Formula, Space group, System, Method, Mean atomic volume [A^3/atom], experiment
C6N6O3, "P2_1/c, No. 14", at 6 GPa, r²SCAN+D3(BJ), 10.3, "C6N6O3 (P21/c) at ambient pressure: volume 13.90 Å³/atom (293 K, diffraction)"
Mo2ReSSe5, Cm, at 8 GPa, rev-vdW-DF2, 17.7, -
Cd6S5Te, "R3, No. 146", at 1.5 GPa, DFT (PBEsol), 25.6, -
Fe2CoNi9, P4/mmm, -, DFT (PBEsol), 10.5, -